hybrid DFT (HSE06) run on orthorhombic BaS3O9 (space group No. 44) finished: calculated minimum direct energy gap = 4.05 eV, ρ_calc = 2.37 g/cm³, decomposition energy ΔEd (compound minus competing phases) = -5 meV atom⁻¹
r2SCAN+U run on rhombohedral LaCu3FeTc3O12 (space group No. 148) finished: atomic volume = 10.7 Å^3/atom
r2SCAN+U run on monoclinic SrGdMnGaO6 (010) (space group No. 4) (remark: may be polar) finished: surface energy = 1.50 J/m2
r2SCAN+rVV10 run on triclinic IrP2O5 (space group No. 2) finished: atomic volume = 12.8 Å^3/atom
the learned potential PET-OMATPES, at its own relaxed structure and not DFT's run on kagome iron monostannide finished: MLIP-relaxed volume = 18.39 Å^3/atom, E_f (MLIP energies, MLIP-relaxed geometries) = 0.066 eV/atom, MLIP energy above competing phases (MLIP-relaxed structures) = 66 meV atom⁻¹ [expt.: volume = 18.15 Å³/atom (diffraction)]
DFT (PBEsol) run on V12Fe5B2 (space group Cmmm) (remark: the magnetic order is undecided) finished: maximum local magnetic moment = 0.95 Bohr magnetons, net magnetization = 0.11 T, modulus of the electron spin polarization P(EF) = 32 %, energy gain of the FM state over the most stable alternative spin configuration = 0.0 meV per magnetic atom
DFT (r2SCAN) run on h-BN-type ZnO (space group P63/mmc) finished: ΔHf = -1.57 eV/atom [expt.: ZnO (wurtzite, P63mc): formation enthalpy = -83.2 kcal/mol]
HSE06+D3 run on monoclinic BaTe2F10 (space group No. 15) finished: net magnetic moment μ = 0.00 μB per atom
DFT (r2SCAN) run on CaCl2 (space group P42/mnm), (100) surface finished: surface energy = 0.31 J/m2
DFT (r2SCAN) run on trigonal indium gallium germanide (InGa2Ge3) (space group No. 164) finished: atomic volume = 22.5 Å^3/atom
DFT (PBEsol) run on hexagonal La-Ni-Au compound LaNi3Au2 (space group No. 191) finished: ΔHf = -0.34 eV/atom
r2SCAN+rVV10 run on MgB4O7 (space group Cmcm) finished: net magnetic moment μ = 0.00 μB per atom
r2SCAN+rVV10 run on monoclinic gallium sulfide (Ga3S4) (space group No. 9) finished: atomic volume = 22.0 Å^3/atom
PET-MAD, harmonic, on a structure that the potential relaxed and DFT didn't run on rhombohedral strontium gold sulfide (SrAu4S3) (space group No. 167) finished: lowest Γ-point optical phonon frequency from a machine-learned potential (negative if imaginary) = 18 cm^-1, MLIP highest zone-center phonon frequency without the non-analytical correction = 359 cm^-1, lowest vibrational wavenumber among modes that double the unit cell (machine-learned force field, negative when imaginary) = 24 cm^-1, wavenumber of the largest imaginary mode from a machine-learned force field (written as negative, 0 if absent) = 0 cm^-1, highest phonon wavenumber calculated with a machine-learning force field = 363 cm^-1, ⟨ωph⟩ (ML potential) = 155 cm^-1
DFT (r2SCAN) run on CoRu3 (space group P-6m2) finished: net magnetic moment μ = 0.41 μB per atom
DFT (r2SCAN) run on orthorhombic CsFeSiO4 (space group No. 26) finished: calculated bandgap = 2.59 eV
r2SCAN+D4 run on GeSb4Se4 (space group P3m1) finished: ΔHf = -0.18 eV/atom
DFT (r2SCAN) run on trigonal Li-Y compound LiY (space group No. 164) finished: atomic volume = 28.8 Å^3/atom
DFT (r2SCAN) run on tetragonal silver zinc oxide (Ag2Zn2O5) (space group No. 105) finished: net magnetic moment μ = 0.00 μB per atom
DFT (r2SCAN) run on tetragonal barium triselenide (space group No. 113) finished: bulk modulus = 33 GPa
DFT (r2SCAN) run on trigonal titanium manganese gallium silicide (Ti6Mn9Ga2Si) (space group No. 164) finished: atomic volume = 14.3 Å^3/atom
r2SCAN+U+rVV10 run on Sr3Co2O5Cl2 (space group Imm2) finished: calculated minimum direct energy gap = 1.59 eV
r2SCAN+rVV10 run on cubic manganese niobium silicide (Mn2NbSi) (space group No. 225) finished: ΔHf = -0.27 eV/atom
DFT (r2SCAN) run on tetragonal Fe-Pd-Au compound FePd2Au (space group No. 139) finished: bulk modulus = 177 GPa